DFT results

monoclinic C1 Ge4 Si1 Sn2 (Pm) by hybrid DFT (HSE06) → N(E) within ~0.4 eV of EF 0.080 states/eV per atom
CoPdNi4 (P3m1), (11-20) surface, 6.3 Å film by DFT (PBEsol) → surface energy per unit area 2.4 J/m2
cubic Mo7 Ni1 (Im-3m) by DFT (r2SCAN) → a 6.224 Å
monoclinic Pd1 Si2 Ti2 (C2/m), Sn_Si center (next to 3 Pd, 1 Si and 5 Ti), 1/12 substitution by DFT-LDA (remark: doubtful: it includes the strain energy of another functional's geometry) → substitutional energy 2.1 eV
D022 tantalum trialuminide, Re_Ta center, 1/9 substitution by DFT-LDA (remark: doubtful: it includes the strain energy of another functional's geometry) → substitutional energy 0.9 eV
rhombohedral Ag4 Cu1 S2(0001) surface (R-3m), 14.2 Å thick layer by DFT-LDA (remark: doubtful: the average over energy may be far from the value at the Fermi level itself, and can even change the other way) → N(E) within ~0.2 eV of EF 0.404 states/eV per atom
tetragonal Pt1 S4 Y5(100) surface (I4/mmm), 5.9 Å thick layer by vdW-DF-cx → work function φ 2.5 eV
rhombohedral Ag1 Al6 (R-3m), Li_Ag center, 1/4 substitution by DFT (PBEsol) → substitutional energy -0.3 eV
ScCu4P2 (R-3m), (11-20) surface, 7.8 Å film by DFT (r2SCAN) → surface energy per unit area 1.2 J/m2
GeP (P-3m1), sheet, 2 layers by r²SCAN+D3(BJ) → calculated E_gap 0.9 eV; vs experimental value: bulk GeP (C2/m): band gap = 0.9 eV
double perovskite MgLa2PtO6(010) surface, 8.5 Å thick layer by DFT (PBEsol) → surface energy per unit area 1.5 J/m2
tetragonal As4 Be1 Cd1 Sn2 (I-4) by PET-OMat-S+D3(BJ) (machine-learned potential) → cell volume per atom 25 Å³ per atom
orthorhombic lead palladium oxide (Imma) by DFT (r2SCAN) → a 5.464 Å, length of lattice vector b 9.455 Å, length of lattice vector c 4.714 Å; vs experimental value: a = 5.46 Å (powder XRD, on the paper's own axes)
cubic Au3 La3 Sb4 (I-43d), Bi_Sb center, 1/16 substitution by r²SCAN+D4+SOC → calculated largest Eg near the Fermi energy 0.614 eV, calculated HOMO-LUMO gap 0.614 eV; vs experimental value: undoped Au3 La3 Sb4 (I-43d): band gap = 0.15 eV (polycrystal, optical reflectivity)
monoclinic Co4 Ge5 Hf6 Si1 (Cm) by hybrid DFT (HSE06) → N(E) within ~0.4 eV of EF 0.377 states/eV per atom, alloy formation enthalpy from the Cmcm parent compounds Hf3Co2Si3 and Hf3Co2Ge3 -5.693 meV atom⁻¹
monoclinic C2 Hf2 N3 Nb3(100) surface (C2/m), 13.8 Å thick layer by DFT (r2SCAN) → surface energy per unit area 3.7 J/m2